DFT results

According to r2SCAN+rVV10, Ga₄AsSe₃ [I4/mmm] has a shear elastic modulus of 39 GPa and a Young modulus of 100 GPa.
At the HSE level, G-La2Si2O7 [P21/c] shows a magnetic moment of 0.00 Bohr magnetons per atom.
At the HSEsol level, SrCu₂O₂ (strontium copper oxide) [I4₁/amd] shows a computed E_g^dir of 3.09 eV, a computed fundamental gap including spin–orbit effects of 3.04 eV, a density ρ of 5.76 g cm⁻³ and a formation energy ΔE_cp relative to the most competing phases of 0 meV/atom. As measured, it has a band gap of 3.2 eV (p-type), a band gap of 3.3 eV (298 K) and a density of 5.54 g/cm³ (single crystal, X-ray density, X-ray diffraction).
At the r²SCAN level, the (100) surface of Ca₈Ta₁₁SbO₃₈ [P2] (remark: may be polar) shows a surface energy σ of 1.26 J m-2.
According to r²SCAN, SrBiO3 [P21/c] has a density ρ of 7.38 g cm⁻³, a formation energy ΔE_cp relative to the most competing phases of -4 meV/atom and a cohesive energy of 4.49 eV/atom.
According to r2SCAN+rVV10, Mg₂In₂S₅ (magnesium indium sulfide) [P3̄m1] has a hydrogenic donor binding energy of 30.3 meV, an a_B* of a hydrogen-like donor of 22.1 Å and a static relative permittivity ε_r screening a point charge of 10.8.
According to r²SCAN, Hf₄TiN₆ (hafnium titanium nitride) [Cmcm] has a computed band gap E_g of 0.00 eV.
According to HSE, half-Heusler lithium zinc nitride has a formation energy per atom of -0.30 eV/atom. As measured, it has a formation enthalpy of -137 kJ/mol (powder, high-temperature oxide melt drop solution calorimetry).
According to r²SCAN, Ti₃Zn₂O (titanium zinc oxide) [P4₁32] (remark: the magnetic order is undecided) has a maximum atomic magnetic moment μ_max of 0.32 μB, a μ_0M_s of 0.23 T, an absolute DOS spin polarization at E_F of 35 % and an energy change from FM to the most stable non-FM ordering of 1 meV per magnetic atom.
According to r²SCAN, the (171) surface of Hf₂CuSi₄ (hafnium copper silicide) [Cmcm] has a surface energy σ of 1.79 J m-2.
According to evGW0, InGeSe [R3̄m] has a computed band gap E_g of 0.87 eV.
At the r2SCAN+U level, Tl₂Mn₃F₈ (thallium manganese fluoride) [C2/m] shows a density ρ of 5.24 g cm⁻³ and a formation energy ΔE_cp relative to the most competing phases of 56 meV/atom.
According to r²SCAN, intermetallic Zr₂AgCd [P4mm] has an elongation of the equilibrium morphology of 1, a flatness of the equilibrium crystal habit of 1.4, a largest {hkl} Wulff area fraction of 32 %, a weighted surface energy of the Wulff shape of 1.395 J m-2, an energy of formation for a particle 5 nanometres in size of 0.113 eV/atom and an equilibrium crystal shape (ECS) sphericity Ψ of 0.93.
According to r²SCAN, Cu₈AlSi₂ (copper aluminum silicide) [P3̄m1] has a bulk modulus of 149 GPa.
At the r²SCAN level, the (001) surface of intermetallic Zr₃Ga₂ [P4/mbm] shows a surface energy σ of 2.03 J m-2.
According to r²SCAN, Fe₂Co₃Si (iron cobalt silicide) [P3̄m1] has a shear elastic modulus of 121 GPa and a Young modulus of 306 GPa.
According to r2SCAN+rVV10, TaNbSe (tantalum niobium selenide) [P4/nmm] has a density ρ of 10.38 g cm⁻³, a formation energy ΔE_cp relative to the most competing phases of -11 meV/atom, a cohesive energy of 6.56 eV/atom and a density of states at the Fermi energy of 0.57 per eV per atom.
According to RPBE, the (0001) surface of CrNb₃S₆ (chromium niobium sulfide) [P6₃22] has an E_ads(N) from RPBE of 0.23 eV.
At the r²SCAN level, the neutral silicon vacancy (VSi) in α-zinc orthosilicate (Si-rich) shows a formation energy E_f of 13.76 eV.
At the r2SCAN+rVV10 level, the (131) surface of Y₅HfN₆ (yttrium hafnium nitride) [C2/m] shows a WF of 1.90 eV.
At the r²SCAN level, Sc3NiC4 [Immm] shows a bulk modulus of 185 GPa.
According to r²SCAN, magnesium metaborate [Pbcn] has a density ρ of 2.69 g cm⁻³, a formation energy ΔE_cp relative to the most competing phases of 69 meV/atom and a cohesive energy of 6.33 eV/atom.
According to r2SCAN+U+rVV10, zinc molybdenum oxide [C2/m] has a formation energy per atom of -1.85 eV/atom. In experiments on ZnMoO4 (P-1), the formation enthalpy is -1139.7 kJ/mol.
According to r2SCAN+rVV10, IrCd7In16Ge8As32 [Fmm2] has a density ρ of 5.71 g cm⁻³, a formation energy ΔE_cp relative to the most competing phases of 52 meV/atom, a cohesive energy of 3.18 eV/atom and a density of states at the Fermi energy of 0.02 per eV per atom.